Q: What does PBE+D3 give for a (001)-oriented surface of Hg<sub>2</sub>P<sub>3</sub>Cl (C2/c) (11.2-Å-thick slab)?
A: The computed smallest direct gap is 0.420 eV.

Task: estimate the GGA-PBE result for Cd<sub>2</sub>Zn<sub>3</sub>S<sub>3</sub>Se<sub>2</sub> (Cm).
Answer: density 4.729 g/cm³, mean distance to the nearest neighbour 2.421 Å, lattice constant a 13.47 Å, lattice constant b 4.056 Å, lattice constant c 9.925 Å and β of the conventional cell 119.0 °

Task: estimate the MACE-MPA-0 (machine-learned potential) result for Zn<sub>Au</sub> in cubic Laves phase Au<sub>2</sub>Na (on 1 of 16 sublattice sites).
Answer: substitution energy 0.02 eV

Task: estimate the PBEsol+D3 result for the (11-20) surface of MgZnO2 (P3m1) (9.9 Å film).
Answer: ionization energy 5.52 eV

Task: estimate the DFT-LDA result for a two-dimensional (2D) nanosheet of Sn<sub>5</sub>CdO<sub>6</sub> (Pmm2) (layer number N = 1) (remark: doubtful).
Answer: ionization energy 4.79 eV

Q: What does GGA-PBEsol give for Pb<sub>Mo</sub> in Al<sub>6</sub>MoTi (C2/m) (on 1 of 6 sublattice sites)?
A: The density of states within about 0.4 eV of the Fermi level is 0.364 states/eV per atom.

Task: estimate the HSE06@PBE result for a (010) slab of ordered Hf<sub>0.5</sub>Zr<sub>0.5</sub>O<sub>2</sub> (~10 Å thick, indexed on the ordered crystal's axes, outermost O replaced by Se).
Answer: electron affinity 3.88 eV

Task: estimate the PBE+D3(BJ) result for GaAlO3 (Cm) (remark: doubtful: it includes the strain energy of another functional's geometry).
Answer: formation energy -2.41 eV/atom

Task: estimate the SevenNet-0+D3(BJ) (machine-learned potential) result for neutral V<sub>Bi</sub> (site 3 of 3) in Bi<sub>3</sub>SbSTe<sub>5</sub> (P1) (30-atom supercell, referenced to the pure elements).
Answer: formation energy 1.33 eV

Q: What does GGA-PBEsol give for a (11-20)-oriented surface of ordered NiP<sub>0.5</sub>As<sub>0.5</sub> (P-6m2) (7.0-Å-thick slab)?
A: The density of states within about 0.2 eV of the Fermi level is 0.430 states/eV per atom.

Task: estimate the HSE06@PBE result for a two-dimensional (2D) nanosheet of ordered Cd<sub>0.5</sub>Zn<sub>0.5</sub>Cl<sub>2</sub> (C2/m) (2 ML).
Answer: electron affinity 3.57 eV

Q: What does DFT-LDA give for a sheet of Bi2Br3I3 (Cm) (2 layers)?
A: The mean electron effective mass is 0.39 m_e.

Q: What does GGA-PBEsol give for Zn<sub>Tl</sub> in In<sub>2</sub>TlNaC<sub>2</sub> (P-6m2) (on 1 of 4 sublattice sites)?
A: The substitution energy is 0.97 eV.

Q: What does PBE+D3 give for Pb<sub>2</sub>Cs<sub>2</sub>I<sub>3</sub>ClBr<sub>2</sub> (Fmmm)?
A: The mean electron effective mass is 0.15 m_e.

Task: estimate the GGA-PBEsol result for the (001) surface of LiAlO2 (P41212) (11.0 Å film).
Answer: ionization energy 6.35 eV

Q: What does r²SCAN give for a (10-10)-oriented surface of 2H-aluminum phosphide (10.0-Å-thick slab)?
A: The mean distance to the nearest neighbour is 2.315 Å, the distance between the film's outermost nuclei is 8.161 Å and the shortest distance between two atoms is 2.243 Å.

Task: estimate the PBE+D3(BJ) result for cubic gallium arsenide.
Answer: bulk modulus 70 GPa
In experiments on it, the bulk modulus is 74.8 GPa (single crystal, 300 K, from single-crystal elastic constants).

Task: estimate the DFT-LDA result for neutral Te<sub>S</sub> (site 1 of 2) in SnSTe (P3m1) (24-atom supercell, referenced to the pure elements).
Answer: formation energy 0.58 eV

Q: What does GGA-PBEsol give for a (111)-oriented surface of AuCo<sub>3</sub> (Pm-3m) (6.3-Å-thick slab)?
A: The mean distance to the nearest neighbour is 2.443 Å, the distance between the film's outermost nuclei is 4.385 Å and the shortest distance between two atoms is 2.367 Å.

Q: What does GGA-PBE give for vacancy-ordered double perovskite rubidium hexachlorotitanate?
A: The volume is 29.9 Å³/atom.
As measured, Rb2TiCl6 (Fm-3m) has a volume of 27.13 Å³/atom (diffraction).

Task: estimate the PET-OMat-S (machine-learned potential) result for the (10-10) surface of Ta2GaC MAX phase (P63/mmc) (5.4 Å film).
Answer: surface energy 2.48 J/m2

Q: What does PW91 give for S<sub>N</sub> (next to 1 Nb and 5 Zr) in NbZr<sub>3</sub>N<sub>4</sub> (Cmmm) (on 1 of 16 sublattice sites) (remark: doubtful: it includes the strain energy of another functional's geometry)?
A: The substitution energy is 2.64 eV.

Q: What does DFT-LDA give for a two-dimensional (2D) nanosheet of lead(II) oxide (PbO) (Pmn2<sub>1</sub>) (2 ML)?
A: The hole mass (harmonic mean over directions) is 2.418 m_e.

Q: What does GGA-PBEsol give for the (110) surface of KAlTi2O6 (Amm2) (4.3 Å film)?
A: The electron affinity is 3.09 eV.